First-principles data

In3BN4 (space group P3m1) by LDA → volume 13.0 A^3/atom
L12 VPt3, -1.5% biaxial strain in the (111) plane, other dimensions held by r2SCAN (remark: doubtful) → mean carrier speed at the Fermi energy 3.142 10⁵ m/s
InMnF3 (space group R3m) by HSEsol → maximum local spin moment 4.640 μ_B
Sn3ZnO4 (space group Pmm2), +3% biaxial strain in the (001) plane by PBE+D3 → strain energy 13.94 meV per atom, average in-plane stress (σ_xx + σ_yy)/2 (tensile > 0) 3.966 GPa
TaTi2C3 (space group Immm) by LDA → D(E) averaged from about 0.2 eV below to about 0.2 eV above E_F 0.277 states/eV per atom
ordered GaAs0.2Sb0.8 (space group R3m) by WC → formation energy from the elements -0.14 eV/atom
LuGdIn2 (space group Fm-3m) by r2SCAN → volume 25.9 A^3/atom
NbW3SSe7 (space group P3m1), +1% uniaxial strain along [1-100] by PBE+D3(BJ) → theoretical band gap 0.00 eV
IrPdSi4 (space group R-3m), at 2 GPa by PBE → volume 15.7 A^3/atom
Li4NH (space group I41/a), -2% biaxial strain in the (100) plane by MACE-MPA-0 (machine-learned potential) → volume 9.6 A^3/atom; vs experiment: unstrained Li4NH (I41/a): volume 9.79 Å³/atom (293 K, diffraction)
K3Li3PAs (space group R3m) by PBEsol → volume 26.8 A^3/atom
ScSbTe3, ultrathin sheet by PBE → hole eff. mass (directional harmonic avg.) 0.915 m_e
GaAlBi2 (space group P3m1) by SCAN → D(E) averaged from about 0.2 eV below to about 0.2 eV above E_F 0.042 states/eV per atom
GaLuO3 (space group R-3) by PBEsol → elastic stiffness c44 71.10 GPa, ν (Hill average) 0.338, longitudinal sound velocity v_l (polycrystalline) 5.677 km/s, polycrystalline shear wave velocity 2.806 km/s, Θ_D (elastic) 415.7 K
Bi2SbSe3 (space group P3m1), on the lattice of Bi2SbTe3 by HSE06 → theoretical band gap 0.00 eV
Ta2NbBiO10 (space group Amm2) by r2SCAN+D3(BJ) → theoretical lowest direct bandgap 1.571 eV
Hf2ZrS6 (space group P-3m1), -0.75% uniaxial strain along [1-100] by HSE06@PBE → theoretical lowest direct bandgap 2.592 eV
In3AlN4 (space group Cm), -1.5% biaxial strain in the (001) plane by RPBE → effective mass of electrons 0.07 m_e
WNbIr2O8 (space group Pmmm) by MACE-MPA-0 (machine-learned potential) → G_H 74.29 GPa, aggregate Young's modulus Y (VRH) 200.6 GPa
anatase-type ZrO2, on the lattice of SnO2 by PBEsol → theoretical lowest direct bandgap 4.024 eV; vs experiment: unstrained ZrO2 (monoclinic, P21/c): smallest direct gap 5.3 eV (electron energy loss spectroscopy)
NaAg3H4 (space group Pmmm) by r2SCAN → ρ 6.627 g/cm^3, lattice constant a 2.987 Å, length of lattice vector b 4.841 Å, average distance from the Ag site to its 6 nearest neighbors 2.208 Å
Ba2Sn (space group Pnma), +4.5% uniaxial strain along [001] by HSE06 → theoretical band gap 0.40 eV
GaTaC2 (space group P63mc) by PBE → effective mass of electrons 0.62 m_e
SrCo2ZrO6 (space group P4/mmm), at 6 GPa by optB88-vdW (remark: doubtful) → D(E) averaged from about 0.2 eV below to about 0.2 eV above E_F 0.425 states/eV per atom